Simulation summary

ZrIrCuAl in P4_2/mmc, tetragonal; r²SCAN; DOS within ~0.4 eV of E_F: 0.447 states/eV per atom; energy per atom referenced to the F-43m atomic arrangement: 88.07 meV/atom
Y2Mo2O7 in Fd-3m, cubic, (001) biaxial strain, ε = +2%; r²SCAN; DOS within ~0.4 eV of E_F: 0.226 states/eV per atom; spin polarisation near the Fermi level: 99.97 %; largest local magnetic moment (spin contribution): 1.770 μB; average in-plane stress (σ_xx + σ_yy)/2 (tensile > 0): 6.802 GPa
Mg6Pd8PbAs in P2/m, monoclinic; PBEsol; DOS within ~0.4 eV of E_F: 0.385 states/eV per atom
Ti4GeN2 in Cmcm, orthorhombic, +3% axial strain in the [100] direction; r²SCAN; DOS within ~0.4 eV of E_F: 0.456 states/eV per atom; elastic strain energy: 7.743 meV/atom; longitudinal stress in uniaxial tension (+) or compression (−): 6.661 GPa
V5S8 in C2/m, monoclinic; TM; DOS within ~0.4 eV of E_F: 0.468 states/eV per atom; spin polarisation near the Fermi level: 55.62 %; largest local magnetic moment (spin contribution): 1.829 μB; vs experiment: ordered moment 1.5 μB (for V, neutron diffraction)
Ti3NbMn4 in C2/m, monoclinic; r²SCAN; DOS within ~0.4 eV of E_F: 1.075 states/eV per atom; energy per atom referenced to the Fmmm atomic arrangement: 1.582 meV/atom
Sn4Cd2S3Te3 in P3m1, on the lattice of Sn4Ge2S3Te3; mBEEF; DOS within ~0.4 eV of E_F: 0.123 states/eV per atom
Fe2Ni9As in P4/mmm; MGGAC; DOS within ~0.4 eV of E_F: 0.639 states/eV per atom; spin polarisation near the Fermi level: -51.83 %; largest local magnetic moment (spin contribution): 3.241 μB